Calculated properties

| Crystal | Symmetry | Case | expt. | Theory | Remark | Result |
|---|---|---|---|---|---|---|
| NaAuTe | R-3c | - | - | HSE06 hybrid DFT | - | calculated least direct gap 2.13 eV |
| Ti3Pb | P6_3/mmc | treated as non-magnetic | - | r2SCAN meta-GGA | - | formation energy -0.11 eV per atom |
| MgPo | P4_2/mnm | - | MgPo (NiAs type, P63/mmc): density 6.7 g/cm³ (calculated from lattice parameters) | HSEsol | - | calculated least direct gap 1.87 eV; density 5.14 g/cm³; energy above competing phases 34 meV/atom |
| Rb2Au7As4 | C2 | - | - | DFT (PBE) | - | formation energy -0.22 eV per atom |
| K4ZnAs2 | R-3m | - | - | HSE06 hybrid DFT | - | calculated band gap 1.43 eV |
| MnP-type RhGe | - | treated as non-magnetic | RhGe (B31 (MnP type), Pnma): band gap 0 eV (a metal, no gap) | r2SCAN meta-GGA | - | calculated band gap 0.00 eV |
| LaPtH3 | P-6m2 | - | - | r2SCAN meta-GGA | - | net magnetic moment 0.00 μB per atom |
| LiAgCr2O4 | P-3m1 | - | - | r2SCAN+U | - | density 5.69 g/cm³; energy above competing phases 4 meV/atom |
| NiFeP2S6 | C2 | - | - | r2SCAN+rVV10 | - | volume 18.9 Å³ per atom |
| CsRb3O2 | P-4m2 | - | - | r2SCAN meta-GGA | - | density 4.32 g/cm³; energy above competing phases 26 meV/atom; cohesive energy 2.48 eV/atom |
| Np2Ir3In | P6_3/mmc | temperature: 1600 | - | PET-OMat | - | mean linear thermal expansion from 300 K to 1600 K in dynamics under a universal potential 13.1 10⁻⁶/K; largest less least expansion among the cell's axes, from 300 K to 1600 K, in dynamics under a universal potential 13.8 10⁻⁶/K |
| Cs2TlAsCl6 | Fm-3m | - | - | HSE06 hybrid DFT | - | calculated least direct gap 1.82 eV |
| CrNiPt | Imm2 | - | - | r2SCAN meta-GGA | - | volume 13.0 Å³ per atom |
| Bi6Cd3Te2Cl8 | C2/m | - | - | r2SCAN+rVV10 | - | formation energy -0.86 eV per atom |
| Tc2Al | I4/mmm | - | density 8.895 g/cm³ (X-ray) | r2SCAN meta-GGA | - | density 8.87 g/cm³; energy above competing phases -112 meV/atom; cohesive energy 5.83 eV/atom; states at Fermi level 0.57 per eV per atom |
| Gd4Pt3Sb2 | Amm2 | - | - | DFT (PBE) | - | net magnetic moment 1.59 μB per atom |
| LiAlO2 | R3m | - | LiAlO2 (P41212): formation enthalpy -1190 kJ/mol (298 K, Kubaschewski's thermochemical tables) | DFT (PBE) | - | formation energy -2.68 eV per atom |
| cubic perovskite CaCoH3 | - | treated as non-magnetic | - | r2SCAN meta-GGA | - | volume 8.4 Å³ per atom |
| ZnB2O4 | I-4 | - | - | HSE06 hybrid DFT | - | calculated band gap 6.99 eV |
| AgCdAs | Pnma | - | - | r2SCAN meta-GGA | the crystal is unstable | energy given off on taking up O2 5.01 eV per molecule |
| VTcBr6 | R-3 | - | - | r2SCAN+U+rVV10 | - | largest atomic moment 2.46 μB; magnetisation 0.00 T; lead of parallel spins over the best other order -34 meV per magnetic atom |
| Mn3CrO8 | P1 | - | - | r2SCAN meta-GGA | the magnetic order is undecided | net magnetic moment 0.00 μB per atom |
| TlAgF6 | P-1 | - | - | a learned potential, on a structure that the potential relaxed and DFT didn't | - | volume by a learned potential, on a structure that it relaxed and DFT didn't 13.36 Å³ per atom; formation energy by a learned potential, on a structure that it relaxed and DFT didn't -1.346 eV per atom; energy above rivals by a learned potential, on a structure that it relaxed and DFT didn't 39 meV per atom |
| Sm3Pt7Sb4 | C2/m | - | - | r2SCAN meta-GGA | 4f moments left out | net magnetic moment 0.00 μB per atom |